| Compound | Space group | System | experimental value | Method | Remark | Result |
|---|---|---|---|---|---|---|
| tetragonal SrMg₆Al₂ | P4/mmm | - | - | WC | - | density of states within about 0.4 eV of the Fermi level 0.417 states/eV per atom |
| orthorhombic Ga₂AlN₃ | C222₁ | neutral antisite gallium on the aluminum sublattice, supercell of 48 atoms | Ga2AlN3 (alloy, P63mc): band gap = 4.09 eV (film, photoluminescence peak) | DFT-LDA | - | theoretical widest gap near the Fermi level 2.448 eV; theoretical gap between filled and empty levels 2.448 eV |
| HfFeGe | I4/mmm | (100) surface, 3.7 Å film | - | PET-OMat-S (machine-learned potential) | - | surface energy 1.89 J/m² |
| monoclinic Ba₃Ca | C2/m | - | - | HSE | - | density of states within about 0.4 eV of the Fermi level 1.429 states/eV per atom |
| monoclinic Mg₅CdHg₂Se₈ | Cm | - | - | r²SCAN | - | formation energy -1.07 eV per atom |
| (112̄0)-oriented hexagonal YAgAl surface | P6̄m2 | d_slab = 4.6 Å | - | HSE12s | doubtful: the cells may differ in a second way, such as a distortion that only some of them made, so their differences needn't come from the stated change | work function 3.65 eV |
| monoclinic AgNiO₂ | C2/c | - | - | HSE | - | magnetic moment 0.25 μB per atom |
| monoclinic PbC₂N₂S₂ | C2/c | neutral antisite nitrogen on the carbon sublattice, supercell of 28 atoms | - | GGA-PBEsol | - | net spin moment of the cell 1 μB; largest spin moment on one atom 0.179 μB |
| Pt3Cu | - | (110) film, about 10 Å thick ({100} on the underlying cubic axes) | - | GGA-PBEsol | - | lattice constant a 3.861 Å; lattice constant b 7.598 Å; mean distance to the nearest neighbour 2.638 Å; height between the outermost atoms 7.648 Å |
| tetragonal ScZr₂InN | P4/mmm | neutral zirconium vacancy defect, 30-atom cell, chemical potentials of the pure elements | - | r²SCAN | - | formation energy 1.28 eV |
| monoclinic Ti₆N | C2/m | - | - | HSE | - | density of states within about 0.4 eV of the Fermi level 0.478 states/eV per atom |
| tetragonal Y₂Rh₂Au | P4/mbm | - | - | r²SCAN | - | volume 20.1 Å³ per atom |
| AlB2-type TaB₂ | - | tantalum-site titanium, 1 out of 8 | - | r²SCAN | - | density of states within about 0.4 eV of the Fermi level 0.292 states/eV per atom |
| tetragonal LaPd₄Sn₂ | P4₂/mnm | - | - | BEEF-vdW | - | density of states within about 0.4 eV of the Fermi level 0.599 states/eV per atom |
| Mo₂SSe₂Te | - | sulfur-site bromine in a sheet, with 25% bromine | - | GGA-PBEsol | doubtful | work function 3.62 eV |
| tetragonal In₂GaAs₂Sb | I4̄m2 | - | - | HSE | doubtful: it includes the strain energy of another functional's geometry | formation energy -0.30 eV per atom |
| δ-Cr | - | molybdenum substitutional (14-fold site), 1 out of 32 | - | r²SCAN | - | density of states within about 0.4 eV of the Fermi level 0.714 states/eV per atom |
| (100)-oriented tetragonal MgLu₂Ge₂ surface | P4/mbm | d_slab = 14.1 Å | - | r²SCAN | - | work function 3.22 eV |
| cubic Ir₈Al₇Co | Fd3̄m | dopants far apart | - | GGA-PBEsol | doubtful | interaction energy of the pair (negative for attraction) 0.091 eV |
| cubic RuCu₃Al₈ | Pm3̄m | aluminum-site silicon, 1 out of 32 | - | HSE | - | substitution energy 0.16 eV |
| Cu4ZrS4 | I-42m | (001) surface, 5.3 Å film | - | r²SCAN | - | ionization energy 5.38 eV |
| trigonal InGa₂Al₃P₆ | P3m1 | neutral phosphorus vacancy defect (next to 3 Al and 1 Ga), 48-atom cell, chemical potentials of the pure elements | - | GGA-PBEsol | - | formation energy 3.80 eV |
| FeIr5 | Cm | (010) surface, 6.8 Å film | - | HSE12s | - | theoretical band gap 0.00 eV |
| InSe3 | P1 | sheet, 1 layer | - | HSE06+D3 | - | theoretical smallest direct gap 1.933 eV |
| tetragonal ScHfTi₂Sb₂ | I4mm | titanium-site tantalum, 1 out of 10 | - | GGA-PBEsol | - | density of states within about 0.4 eV of the Fermi level 0.775 states/eV per atom |
| rhombohedral Co₄Cu | R3̄m | - | - | GGA-PBEsol | - | density of states within about 0.2 eV of the Fermi level 0.914 states/eV per atom; spin polarisation near the Fermi level -64.61 %; shear modulus (Hill average) 103.6 GPa; Young's modulus (Hill average) 269.1 GPa; elastic constant C11 408.7 GPa; elastic constant C12 160.9 GPa |
| 9R-BaRuO3 | R-3m | - | - | HSE12 | - | density of states within about 0.4 eV of the Fermi level 0.257 states/eV per atom |
| Sr2Rh4BiSb3 | C222 | neutral Rh vacancy (site 2 of 3), 30-atom cell | - | r²SCAN | - | density of states within about 0.4 eV of the Fermi level 0.625 states/eV per atom |
| HPbOI | Pnma | (010) surface, 10.4 Å film | - | sX-LDA | - | electron affinity 2.60 eV |
| Fe15Pd | Pm-3m | neutral Pd-on-Fe antisite (site 4 of 4), 32-atom cell | - | LDA (VWN) | - | density of states within about 0.4 eV of the Fermi level 1.010 states/eV per atom; spin polarisation near the Fermi level 0.44 %; net spin moment of the cell 71.84 μB; largest spin moment on one atom 2.501 μB |
| triclinic AgCuGa₂Te₃Se | P1 | - | - | HSE | - | volume 27.8 Å³ per atom |
| In2GaAlO6 | P1 | neutral O vacancy (next to 2 Al and 1 In), 30-atom cell, from the pure elements | - | r²SCAN | - | formation energy 3.95 eV |